First-principles data

With MACE-MPA-0+D3(BJ) (machine-learned potential), we obtain for SbGaO3 (Pcca) a ΔE_f of -1.78 eV/atom.
Calculations on La3AuGa2 (P4/mmm, #123) (under biaxial strain of -0.75% in the (001) plane) with WC yield a density of states within about 0.2 eV of the Fermi energy of 0.995 states/eV per atom.
With DFT-r2SCAN, we obtain for Hf3TaC4 (P4/mmm) an average volume per atom of 12.1 A^3/atom.
With DFT-r2SCAN, we obtain for CoCu3 (R-3m, #166) a density of 9.143 g cm⁻³, a mean nearest-neighbour distance of 2.503 Å, a unit-cell parameter a of 2.503 Å, a unit-cell parameter c of 25.06 Å and an average nearest-neighbor distance at the 12-coordinate Cu site of 2.521 Å.
Calculations on Pt2Zn2Ge (P-3m1, #164) with BLYP (remark: doubtful: it relaxed to a cell whose proportions differ from the given one's by over 8%) yield an average volume per atom of 18.3 A^3/atom.
Calculations on Eu2GaAl (R3m) with HSE06+D3(BJ) yield a calculated bandgap of 0.00 eV.
With DFT-r2SCAN, we obtain for ZrTiNi (P4/nmm, #129) a density of states within about 0.2 eV of the Fermi energy of 1.027 states/eV per atom.
Calculations on alpha-CaF2 with DFT-PBEsol (remark: without LO-TO splitting) yield a top zone-centre optical mode of 319 1/cm. As measured, it has a highest zone-centre phonon of 323 cm⁻¹ (fluorite, single crystal, 300 K, Raman spectroscopy).